First-principles data

## ReMoO6 (P4/nmm)
SevenNet-l3i5 (machine-learned potential) results
bulk modulus: 134 GPa

## TiNbSr2O6 (P4/mmm)
MACE-MPA-0 (machine-learned potential) results
lowest optical phonon at the zone centre (negative if imaginary): -71.27 cm⁻¹

## wurtzite aluminum arsenide
DFT-LDA results
hole mass (harmonic mean over directions): 0.300 m_e
shear modulus (Hill average): 41.56 GPa
Young's modulus (Hill average): 105.1 GPa
elastic constant C11: 135.6 GPa
elastic constant C12: 50.37 GPa
experiment: AlAs (F-43m): shear modulus = 44 GPa, Young's modulus = 116 GPa

## MoW2Si6 (Fmmm), uniaxially strained by +0.75% along [001]
MACE-MPA-0 (machine-learned potential) results
energy relative to the unstrained cell: 1.282 meV/atom
uniaxial stress, positive in tension: 4.046 GPa

## TaInSr2O6 (C2/m)
SCAN results
computed band gap: 4.24 eV
experiment: TaInSr2O6 (P21/c): band gap = 3.84 eV (powder, diffuse reflectance)

## AsSbSe3, sheet
HSE06 hybrid DFT results
remark: doubtful: the step to a band edge, which was taken from another method's bands, may not hold here
computed band gap: 1.06 eV

## AlZr3C2 MAX phase
PET-MAD-S 1.6 (machine-learned potential) results
formation energy: -0.89 eV per atom

## ZnMg2O3 (I4/mmm)
GLLB-SC results
mean electron effective mass: 0.35 electron masses

## H2InFeSe4 (Pm)
DFT (PBEsol) results
volume: 19.3 Å³ per atom

## FePTe3 (C2/m)
vdW-DF-C09 results
density of states within about 0.2 eV of the Fermi level: 0.571 states/eV per atom

## bismuth (P4/nmm), pressurized to 1.5 GPa
DFT (PBEsol) results
remark: doubtful
mean Fermi velocity: 13.62 10⁵ m/s

## MnFeCo3Ni3 (R-3m)
MEAM (force field) results
lowest optical phonon at the zone centre (negative if imaginary): 133.1 cm⁻¹

## LuCo4B (P6/mmm)
DFT (PBEsol) results
density: 10.09 g/cm³
mean distance to the nearest neighbour: 2.212 Å
lattice constant a: 4.870 Å
lattice constant c: 6.754 Å
mean distance from the Lu site to its first shell of neighbours: 2.941 Å
experiment: a = 4.94 Å (CeCo4B type, 298 K)

## ordered Si0.5Ge0.5 (Pmma)
GW (G0W0 from LDA) results
computed band gap: 0.77 eV
experiment: Si0.5Ge0.5 (alloy, amorphous): optical gap = 1.45 eV (film, hydrogenated a-Si,Ge:H, about 50 at.% Ge, glow discharge, Tauc plot)

## BAl7N8 (P3m1)
DFT (PBEsol) results
formation energy: -1.37 eV per atom

## ordered Mg0.375Cd0.125Zn0.5S (Pm)
MACE-MPA-0 (machine-learned potential) results
volume: 22.0 Å³ per atom

## AlMo2Ru (Fm-3m)
r2SCAN meta-GGA results
volume: 14.9 Å³ per atom

## Hf4CN2 (I4/mmm)
SevenNet-0 (machine-learned potential) results
remark: without LO-TO splitting
highest zone-center phonon frequency: 597 cm⁻¹

## titanium orthosilicate (Cmmm), under biaxial strain of -2.25% in the (010) plane
PET-OMat-S (machine-learned potential) results
volume: 9.0 Å³ per atom

## rutile tin dioxide, under biaxial strain of -1.6% in the (001) plane
PBE+D3(BJ) results
mean electron effective mass: 0.17 electron masses
experiment: unstrained SnO2 (P42/mnm): electron mass = 0.3 m_e (density-of-states)

## SnGeSi2O8 (Pm), -2% biaxial strain in the (010) plane
SevenNet-0 (machine-learned potential) results
volume: 9.3 Å³ per atom

## AgNi (Cmmm)
DFT (PBE) results
volume: 14.6 Å³ per atom

## Pt5La (P6/mmm)
r2SCAN meta-GGA results
volume: 18.7 Å³ per atom
experiment: volume = 18.42 Å³/atom (diffraction)

## NbTaO5 (P21/m), pressurized to 8 GPa
DFT (PBE) results
computed smallest direct gap: 2.740 eV